- CuNb₃O₈ in P2₁/c, No. 14: HSE06 theoretical electronic band gap 1.8 eV [experiment: band gap = 1.3 eV (300 K)]
- CuHf3N2 in P63/mmc: HSE06 theoretical electronic band gap 0.0 eV
- CuAuAl₂O₄ in P6̄m2, No. 187: DD-r²SCANH with spin-orbit coupling theoretical electronic band gap 2.4 eV
- orthorhombic ZnSnN₂ in Pna2₁, No. 33: an optimally tuned hybrid with spin-orbit coupling theoretical electronic band gap 1.3 eV
- Mg₂SeS in P4̄m2, No. 115: DD-RSH-CAM with spin-orbit coupling theoretical electronic band gap 4.7 eV
- AgIn₃₆Te₁₇Se₁₈ in Cm, No. 8: r²SCAN+rVV10 theoretical electronic band gap 0.0 eV
- tetragonal TlInSe₂ in I4/mcm, No. 140: an optimally tuned hybrid with spin-orbit coupling theoretical electronic band gap 1.1 eV [experiment: band gap = 1.22 eV (single crystal, 300 K, indirect)]
- chalcopyrite MgSiP₂, start: r²SCAN: GW (G₀W₀@r²SCAN) theoretical electronic band gap 2.3 eV [experiment: band gap = 2.03 eV (chalcopyrite, 298 K, pseudodirect, E perpendicular to c, photoconductivity)]
- Zr₃₁TiN₃₂ in Pm3̄m, No. 221: PBEsol theoretical electronic band gap 0.0 eV
- BaCu2ZnSe3 in P42/mmc: HSE06 theoretical electronic band gap 0.4 eV
- KAlSb₄ in Pnma, No. 62: r²SCAN+rVV10 theoretical electronic band gap 0.5 eV
- Ga₈O₅(BO₄)(BO₃)₃ in Cm, No. 8: HSE06 theoretical electronic band gap 4.8 eV [experiment: Ga8O5(BO4)(BO3)3 (C2/m): band gap = 4.46 eV (powder, hydrothermal synthesis)]
- BeGa32Sn8Sb16Te8 in P1, no spin: r²SCAN+rVV10 theoretical electronic band gap 0.5 eV
- Pt₂Sn in I4/mmm, No. 139: r2SCAN theoretical electronic band gap 0.0 eV
- Ag₂HgGeSe₃S in Cm, No. 8: HSE06 theoretical electronic band gap 0.8 eV
- Hf₄CN₂ in C2/m, No. 12: HSE06 theoretical electronic band gap 0.0 eV
- Cu₇HgIn₈Te₁₆ in I4̄, No. 82: HSEsol theoretical electronic band gap 0.0 eV
- ScSeS in C2/m, No. 12: r²SCAN+rVV10 theoretical electronic band gap 1.2 eV
- Zr₂NbAlB₈ in P6/mmm, No. 191: r2SCAN theoretical electronic band gap 0.0 eV
- cubic perovskite CsCdBr3 in Pm-3m: HSE06 theoretical electronic band gap 1.9 eV [experiment: CsCdBr3 (P63/mmc): optical gap = 4.1 eV (experimental value quoted from earlier work)]
- CaTi₈Sn₁₅O₃₂ in Cm, No. 8: r²SCANh theoretical electronic band gap 1.9 eV
- Ag₂BeSnTe₄ in I4̄2m, No. 121: r2SCAN theoretical electronic band gap 0.0 eV
- NiAs-type VP: PBEsol theoretical electronic band gap 0.0 eV
- NaBa2OsO6 in Fm-3m: r2SCAN theoretical electronic band gap 0.0 eV
- Ag2MgSiS4 in Pc: HSE06 theoretical electronic band gap 3.1 eV
- MgS2O7 in P-1: HSE06 theoretical electronic band gap 7.9 eV
- Ta₄MoFe in P4/mmm, No. 123: r2SCAN theoretical electronic band gap 0.0 eV
- Na₂MgSnS₄ in I4̄, No. 82: r²SCAN+rVV10 theoretical electronic band gap 2.9 eV
- LiBeBO3 in P-1: HSE06 theoretical electronic band gap 8.2 eV
- Hf₃Zr₂N₄ in C2/m, No. 12: r2SCAN theoretical electronic band gap 0.0 eV
- KBiSe2 in R-3m: HSE06 theoretical electronic band gap 1.7 eV [experiment: band gap = 1.09 eV (powder, diffuse reflectance)]
- melilite-type Sr₂Al₂SiO₇: r²SCAN+rVV10 theoretical electronic band gap 4.9 eV [experiment: optical gap = 5.72 eV (tetragonal, powder, host absorption edge, undoped, diffuse reflectance)]